{"formula": "RuCoNiSi6", "sg": "P3m1", "case": "-0.75% uniaxial strain along [0001]", "xc": "vdW-DF-C09", "mean density of states in a window of roughly ±0.2 eV centred on E_F [states/eV per atom]": 0.376}
{"formula": "Y6ScInN8", "sg": "P2/m", "xc": "PBE", "orientationally averaged effective hole mass (harmonic average) [m_0]": 0.442}
{"formula": "Fe5Cu4Pt", "sg": "P4/mmm", "xc": "optB88-vdW", "net magnetic moment μ [μ_B/atom]": 1.34}
{"formula": "yttrium titanium oxysulfide", "sg": "I4/mmm", "case": "at 12 GPa", "xc": "r2SCAN", "volume [Å³ per atom]": 13.9}
{"formula": "Ga2Al2P3As", "sg": "Amm2", "case": "+1.2% uniaxial strain along [010]", "xc": "PBE", "a-axis lattice constant [Å]": 3.936, "lattice parameter b [Å]": 7.966, "unit-cell parameter c [Å]": 11.05, "calculated density [g/cm³]": 3.462, "average distance from each atom to its closest neighbor [Å]": 2.400, "shortest Al nearest-neighbour distance [Å]": 2.384}
{"formula": "Cu2InGaS4", "sg": "I-4", "case": "on the lattice of Cu2InGaSe4", "xc": "rev-vdW-DF2", "calculated electronic band gap [eV]": 0.00}
{"formula": "ZnTe", "sg": "P63mc", "case": "-1% uniaxial strain along [0001]", "xc": "PBEsol", "calculated min. direct gap [eV]": 1.333, "lab value": "unstrained ZnTe (F-43m): band gap = 2.3 eV (bulk)"}
{"formula": "Ba2SrTi3O9", "sg": "P4mm", "case": "+0.5% biaxial strain in the (100) plane", "xc": "rigid-ion Morse (force field)", "remark": "doubtful", "volume [Å³ per atom]": 12.6}
{"formula": "AgHgAsS3", "sg": "Cc", "case": "-4.5% biaxial strain in the (001) plane, other dimensions held", "xc": "HSE06@PBE", "calculated electronic band gap [eV]": 1.95, "lab value": "unstrained AgHgAsS3 (Cc): optical gap = 1.9 eV (at an unstated temperature)"}
{"formula": "zinc dichloride", "sg": "R-3m", "xc": "PET-OMAD-S+D3(BJ) (machine-learned potential)", "volume [Å³ per atom]": 19.9, "lab value": "ZnCl2 (P21/c): volume = 25.33 Å³/atom (diffraction)"}
{"formula": "Hf3Co4Ni2Si6", "sg": "Fmmm", "xc": "r2SCAN", "calculated electronic band gap [eV]": 0.00}
{"formula": "WMoCSi", "sg": "P3m1", "case": "-1% biaxial strain in the (0001) plane", "xc": "PBE", "mean density of states in a window of roughly ±0.2 eV centred on E_F [states/eV per atom]": 0.365, "mean Fermi speed [10⁵ m/s]": 4.265, "strain energy E_s [meV/atom]": 3.995, "mean biaxial stress (tension positive) [GPa]": -5.021}
{"formula": "alpha-zirconium", "sg": "P63/mmc", "case": "-1.2% biaxial strain in the (0001) plane", "xc": "r2SCAN", "remark": "without LO-TO splitting", "maximum zone-center phonon frequency (no LO-TO splitting) [cm⁻¹]": 149}
{"formula": "YGaN2", "sg": "P3m1", "case": "-2.4% biaxial strain in the (0001) plane", "xc": "LDA (VWN)", "remark": "doubtful: it includes the strain energy of another functional's geometry", "strain energy E_s [meV/atom]": 1.096}
{"formula": "arsenic", "case": "2D sheet", "xc": "HSE06@PBE", "IP [eV]": 5.76}
{"formula": "InGa2AlO6", "sg": "R3", "xc": "PBEsol", "calculated electronic band gap [eV]": 2.62}
{"formula": "caesium aluminate", "sg": "Fd-3m", "xc": "PET-MAD-S 1.6 (machine-learned potential)", "volume [Å³ per atom]": 16.7, "lab value": "volume = 16.60 Å³/atom (diffraction)"}
{"formula": "BN", "sg": "P-6m2", "case": "+3% biaxial strain in the (0001) plane", "xc": "GW (G0W0@PBE)", "calculated min. direct gap [eV]": 5.566, "lab value": "BN (hexagonal (layered), P63/mmc): smallest direct gap = 6.42 eV (film, 300 K, photocurrent excitation spectroscopy)"}
{"formula": "beta-lithium aluminide", "sg": "Fd-3m", "xc": "r2SCAN", "remark": "without LO-TO splitting", "maximum zone-center phonon frequency (no LO-TO splitting) [cm⁻¹]": 364}
{"formula": "SnC2O6", "sg": "C222", "xc": "PBEsol", "volume [Å³ per atom]": 12.0}
{"formula": "WMoS2Se2", "sg": "P-6m2", "xc": "GFN1-xTB (tight binding)", "average electron effective mass [m_0]": 0.59}
{"formula": "Pb3ZnSe4", "sg": "P3m1", "xc": "HSE06", "calculated electronic band gap [eV]": 1.19}
{"formula": "Pb3ZrTi2O9", "sg": "Pmm2", "case": "-1% biaxial strain in the (001) plane", "xc": "SevenNet-l3i5 (machine-learned potential)", "remark": "doubtful: it relaxed to a cell whose proportions differ from the given one's by over 8%", "volume [Å³ per atom]": 14.6}
{"formula": "Pt3NiGe2Si2", "sg": "Pm", "case": "+3% biaxial strain in the (100) plane", "xc": "PBEsol", "calculated electronic band gap [eV]": 0.00}